Simulation summary

AgCu4NiSn2 in R3m / r2SCAN / density of states within about 0.2 eV of the Fermi level: 0.292 states/eV per atom
orthorhombic GeRuSe4 in Cmmm, at p = 0.5 GPa / rSCAN / density of states within about 0.2 eV of the Fermi level: 0.739 states/eV per atom
BiSb in P63mc / LDA / density of states within about 0.2 eV of the Fermi level: 0.352 states/eV per atom / mean Fermi velocity: 3.122 10⁵ m/s / energy relative to the R3m structure: 184.4 meV/atom
tetragonal SnNbSr2O6 in I4/m / LDA / density of states within about 0.2 eV of the Fermi level: 0.185 states/eV per atom
orthorhombic PtCoW2 in Pmm2, at p = 8 GPa / optB86b-vdW / density of states within about 0.2 eV of the Fermi level: 0.562 states/eV per atom / mean Fermi velocity: 4.581 10⁵ m/s
rhombohedral NiLaO3 in R-3c / PBEsol+U / density of states within about 0.2 eV of the Fermi level: 0.281 states/eV per atom
hexagonal Pt3LiB in P6/mmm / PBEsol / density of states within about 0.2 eV of the Fermi level: 0.302 states/eV per atom
orthorhombic NbZrSi2 in Pmc2_1 / revTPSS / density of states within about 0.2 eV of the Fermi level: 0.454 states/eV per atom
orthorhombic VGeSi in Fdd2 / PBEsol / density of states within about 0.2 eV of the Fermi level: 0.604 states/eV per atom
cubic PtNbSi in F-43m / PBEsol / density of states within about 0.2 eV of the Fermi level: 1.311 states/eV per atom / mean Fermi velocity: 2.332 10⁵ m/s / shear modulus (Hill average): 31.71 GPa / Young's modulus (Hill average): 90.20 GPa / elastic constant C11: 223.7 GPa / elastic constant C12: 178.6 GPa
tetragonal SnInCu2 in P4/mmm / PBE (remark: doubtful) / density of states within about 0.2 eV of the Fermi level: 0.373 states/eV per atom
tetragonal NiSnPF in P4/mmm, at p = 4 GPa / LDA (VWN) / density of states within about 0.2 eV of the Fermi level: 1.035 states/eV per atom / mean Fermi velocity: 2.384 10⁵ m/s / spin polarisation near the Fermi level: -76.05 % / largest spin moment on one atom: 0.619 μB
tetragonal AlCo2Ta in P4/mmm / PBE / density of states within about 0.2 eV of the Fermi level: 0.479 states/eV per atom / mean Fermi velocity: 3.359 10⁵ m/s / spin polarisation near the Fermi level: 56.52 % / largest spin moment on one atom: 0.997 μB [experimental value: AlCo2Ta (Fm-3m): ordered moment = 0.75 μB (for Co)]
Nb2CN in P3m1 / r2SCAN / density of states within about 0.2 eV of the Fermi level: 0.644 states/eV per atom / mean Fermi velocity: 3.857 10⁵ m/s
monoclinic Pt3CoSi4 in Pm, [010]–[001] shear strain: +3% / r2SCAN / density of states within about 0.2 eV of the Fermi level: 0.248 states/eV per atom
VCrMo2N4 in P-3m1, -3.6% biaxial strain in the (0001) plane / PBE (remark: doubtful) / density of states within about 0.2 eV of the Fermi level: 0.567 states/eV per atom / energy relative to the unstrained cell: 55.12 meV/atom / mean in-plane stress, positive in tension: -28.04 GPa